rhombohedral HgBaO$_{2}$ (R$\bar{3}$m) by r²SCAN → calculated band gap 2.89 eV
monoclinic MoCaO$_{4}$ (C2/m) by r²SCAN (remark: has imaginary modes) → static dielectric constant 6.8; vs experiment: MoCaO4 (scheelite, tetragonal, I41/a): static permittivity = 10.79 (ceramic, microwave dielectric measurement)